| formula | symmetry | system | functional | remark | highest optical phonon frequency at Γ [cm-1] | measured |
|---|---|---|---|---|---|---|
| HgZn2Te3 | I-4m2 | - | PBEsol | without LO-TO splitting | 183 | - |
| tetragonal GeO2 | - | at 12 GPa | PBEsol | without LO-TO splitting | 878 | GeO2 (rutile-type, P42/mnm) at ambient pressure: highest zone-centre phonon 873 cm⁻¹ (300 K, micro-Raman spectroscopy) |
| hcp Cd | - | at 2 GPa | PBEsol | without LO-TO splitting | 127 | - |
| TaNbMo2 | Fm-3m | - | MACE-MPA-0 (machine-learned potential) | without LO-TO splitting | 217 | - |
| half-Heusler TiNiGe | F-43m | - | rSCAN | without LO-TO splitting | 288 | - |
| SiSn | P63mc | +0.75% biaxial strain in the (0001) plane | PBEsol | without LO-TO splitting | 336 | - |
| NbTi3N4 | Cmmm | - | r2SCAN | without LO-TO splitting | 599 | - |
| IrPtAl2 | P4/mmm | - | PET-OMat-S (machine-learned potential) | without LO-TO splitting | 377 | - |
| TaTiMo | P3m1 | - | PBEsol | without LO-TO splitting | 216 | - |
| B2 RuGa | Pm-3m | biaxial ε∥ = +2%, (110) plane | r2SCAN | without LO-TO splitting | 227 | - |
| GaInP2 | P3m1 | - | PET-OMAD-S (machine-learned potential) | without LO-TO splitting | 346 | GaInP2 (alloy, F-43m): highest zone-centre phonon 372 cm⁻¹ (infrared transmission) |
| LT-TiPtGe | - | - | PET-OMAD-S (machine-learned potential) | without LO-TO splitting | 245 | - |
| NbP | P-6m2 | - | PET-OMAD-S (machine-learned potential) | without LO-TO splitting | 364 | NbP (non-centrosymmetric body-centred tetragonal (NbAs type), I41md): highest zone-centre phonon 389.2 cm⁻¹ (single crystal, 300 K, polarized micro-Raman) |
| tetragonal ZrH2 | - | - | PBEsol | without LO-TO splitting | 1303 | - |
| Mo2RuCu | P4mm | - | PBEsol | without LO-TO splitting | 231 | - |
| LiInO2 | I41/amd | - | PET-OMAD-S (machine-learned potential) | without LO-TO splitting | 555 | - |